Simulation summary

Formula; Symmetry; Case; expt.; Method; Remark; Calculated bandgap [eV]
Ga6PAs2Sb3; No. 8; -; -; HSE12s; -; 0.72
BaSrO4; No. 47; -; -; GGA-PBEsol; -; 1.59
Cs3AlGa2Bi3H3; No. 146; -; -; HISS+SOC; -; 0.26
MgSc2Co (110) surface; No. 123; d_slab = 4.4 Å; -; HISS; -; 0.00
WMoS2Te2; No. 6; sheet, 2-layer; -; HSE; -; 1.18
In3AlP2SbAs; No. 8; -; -; r²SCAN; -; 0.58
In6NSb3As2; Cm; -; -; HSE; -; 0.00
SrCa2NSb; No. 123; -; -; r²SCAN+D3(BJ)-ATM; -; 0.54
Ga3N2P; P3m1; (11-20) surface, 5.1 Å film; -; HSE; -; 1.68
K2SrCdBi2; No. 115; -; -; DFT-LDA; -; 0.22
IrNiCu2 (110) surface; No. 99; d_slab = 7.4 Å; -; r²SCAN; -; 0.00
CrRh2Te4 (001) surface; No. 12; d_slab = 11.8 Å; -; HSE; -; 0.00
SnSi6C (010) surface; No. 8; d_slab = 5.5 Å; -; DFT-LDA; doubtful: the gap is so narrow that the bands may be crossed or inverted; 0.07
IrSn2 (311) surface; No. 225; d_slab = 3.8 Å; bulk IrSn2 (Fm-3m): band gap = 0 eV (a metal, no gap); r²SCAN; -; 0.00
NaO; Immm; (100) surface, 12.5 Å film; -; r²SCAN; -; 2.07
Ga4BAs3Sb2 (11-20) surface; No. 160; d_slab = 4.0 Å; -; HISS; -; 2.18
TiBi2; No. 70; -; -; rev-vdW-DF2; -; 0.00
InB2P2As; P3m1; (11-20) surface, 5.2 Å film; -; HSE; -; 0.50
GeP; P-3m1; sheet, 2 layers; bulk GeP (C2/m): band gap = 0.9 eV; HSE06+D3(BJ); -; 1.00
Zn2HgBiI3; Pm; -; -; HSE; -; 1.10
RbSb (001) surface; No. 19; d_slab = 6.4 Å; bulk RbSb (P212121): band gap = 0.88 eV; sX-LDA; -; 1.00
BaSrPt (11-20) surface; No. 156; d_slab = 11.0 Å; -; HSE; -; 0.00
Ir2Rh; P-3m1; (0001) surface, 19.8 Å film; -; HSEsol; -; 0.00
SnAs (100) surface; No. 107; d_slab = 4.0 Å; -; r²SCAN; -; 0.00